First-principles data

Task: estimate the PBEsol result for Ni2InBi (Pmn21) (+2.4% uniaxial strain along [010]).
Answer: lattice parameter a 3.948 Å, lattice parameter b 6.589 Å, length of lattice vector c 5.244 Å, mass density 10.74 g/cm^3, average distance from each atom to its closest neighbor 2.584 Å and shortest center-to-vertex distance in the Ni coordination polyhedron 2.495 Å

Task: estimate the r2SCAN result for NaNbN2 (R-3m) (+2% biaxial strain in the (0001) plane).
Answer: lattice parameter a 3.187 Å, length of lattice vector c 16.72 Å, mass density 4.873 g/cm^3, average distance from each atom to its closest neighbor 2.226 Å, shortest center-to-vertex distance in the Na coordination polyhedron 2.517 Å and distance from Na to its farthest first-shell neighbor 2.517 Å
In experiments on unstrained NaNbN2 (R-3m), a = 3.144, c = 16.942 Å (single crystal, single-crystal diffraction).

Task: estimate the PBEsol result for rhombohedral MgNiO2 (R-3m, #166) ((0001) in-plane biaxial strain of +1.2%).
Answer: lattice parameter a 3.015 Å, length of lattice vector c 14.04 Å, mass density 5.184 g/cm^3, average distance from each atom to its closest neighbor 2.097 Å, shortest center-to-vertex distance in the Ni coordination polyhedron 2.096 Å and distance from Ni to its farthest first-shell neighbor 2.096 Å

Task: estimate the PBEsol result for monoclinic Ag6GeCrS8 (Pm, #6).
Answer: lattice parameter a 6.553 Å, lattice parameter b 7.672 Å, length of lattice vector c 6.721 Å, mass density 5.054 g/cm^3, average distance from each atom to its closest neighbor 2.276 Å and conventional unit cell angle β 90.85 °

Q: What does PBE give for rhombohedral ordered SnSi2.5Ge2.5C (R3m, #160)?
A: The lattice parameter a is 3.847 Å, the length of lattice vector c is 66.87 Å, the mass density is 4.446 g/cm^3, the average distance from each atom to its closest neighbor is 2.278 Å, the shortest center-to-vertex distance in the Si coordination polyhedron is 1.911 Å and the distance from Si to its farthest first-shell neighbor is 2.420 Å.

Task: estimate the PBEsol result for hexagonal ordered Ta0.5Nb0.5N (P-6, #174).
Answer: lattice parameter a 5.186 Å, length of lattice vector c 5.792 Å, mass density 11.14 g/cm^3 and average distance from each atom to its closest neighbor 2.071 Å

Q: What does PBE give for orthorhombic HoCr2Al10 (Cmcm, #63)?
A: The lattice parameter a is 9.047 Å, the lattice parameter b is 10.39 Å and the length of lattice vector c is 9.131 Å.

Task: estimate the PBE+D3(BJ) result for δ-MoN (P6_3mc, #186).
Answer: lattice parameter a 5.691 Å, length of lattice vector c 5.624 Å, mass density 9.261 g/cm^3, average distance from each atom to its closest neighbor 2.134 Å and shortest Mo nearest-neighbor distance 2.119 Å
Experimentally, it has a = 5.725, c = 5.608 Å (hexagonal, superstructure cell with doubled axes). Experimentally, MoN (hexagonal) has a density of 9.18 g/cm³ (theoretical (full) density).

Task: estimate the PBE result for trigonal In2GaAsSb2 (P3m1, #156).
Answer: lattice parameter a 4.492 Å, length of lattice vector c 11.01 Å, mass density 5.334 g/cm^3, average distance from each atom to its closest neighbor 2.695 Å, shortest center-to-vertex distance in the Sb coordination polyhedron 2.686 Å and distance from Sb to its farthest first-shell neighbor 2.880 Å

Task: estimate the PBE result for orthorhombic NbW6 (Fmmm, #69) (uniaxially strained by -0.5% along [001]).
Answer: lattice parameter a 3.202 Å, lattice parameter b 4.532 Å, length of lattice vector c 31.55 Å, mass density 17.35 g/cm^3, average distance from each atom to its closest neighbor 2.746 Å and shortest center-to-vertex distance in the W coordination polyhedron 2.739 Å

Q: What does PBEsol give for orthorhombic NiSi (Pnma, #62) (P = 5 GPa)?
A: The lattice parameter a is 5.070 Å, the lattice parameter b is 3.340 Å, the length of lattice vector c is 5.435 Å, the mass density is 6.264 g/cm^3, the average distance from each atom to its closest neighbor is 2.252 Å and the shortest center-to-vertex distance in the Si coordination polyhedron is 2.252 Å.
As measured, NiSi (Pnma) has a = 5.182, b = 3.334, c = 5.619 Å (powder X-ray diffraction, on the paper's own axes). As measured, NiSi (orthorhombic, Pnma) at ambient pressure has a density of 5.92 g/cm³ (theoretical density).

Task: estimate the r2SCAN result for YB6 (Pm-3m) (+0.75% biaxial strain in the (111) plane).
Answer: lattice parameter a 4.098 Å, mass density 3.712 g/cm^3, average distance from each atom to its closest neighbor 1.822 Å, shortest center-to-vertex distance in the Y coordination polyhedron 2.973 Å, distance from Y to its farthest first-shell neighbor 3.026 Å and strain along the (111) plane normal -0.950 %
When unstrained YB6 (Pm-3m) is measured, the density is 3.72 g/cm³ (288 K). When unstrained YB6 (cubic, Pm-3m) is measured, a = 4.1 Å.

Q: What does PBE give for InGa2PAs2 (P3m1) (-2.4% uniaxial strain along [1-100])?
A: The lattice parameter a is 4.042 Å, the length of lattice vector c is 10.16 Å, the mass density is 4.948 g/cm^3, the average distance from each atom to its closest neighbor is 2.461 Å, the shortest center-to-vertex distance in the P coordination polyhedron is 2.391 Å and the distance from P to its farthest first-shell neighbor is 2.473 Å.

Task: estimate the r2SCAN result for monoclinic ordered Si0.5Ge2.5N4 (Pm, #6) ((001) in-plane biaxial strain of -0.75%).
Answer: lattice parameter a 7.906 Å, lattice parameter b 3.029 Å, length of lattice vector c 8.000 Å, mass density 5.014 g/cm^3, average distance from each atom to its closest neighbor 1.799 Å and shortest center-to-vertex distance in the N coordination polyhedron 1.733 Å

Task: estimate the PBE result for monoclinic Bi2CTe (Cm, #8).
Answer: lattice parameter a 7.306 Å, lattice parameter b 3.951 Å, length of lattice vector c 7.517 Å, mass density 8.998 g/cm^3, average distance from each atom to its closest neighbor 2.578 Å and conventional unit cell angle β 108.5 °

Task: estimate the PBE result for orthorhombic Sb2SiO5 (Cmc2_1, #36) (remark: doubtful).
Answer: lattice parameter a 15.77 Å and lattice parameter b 5.300 Å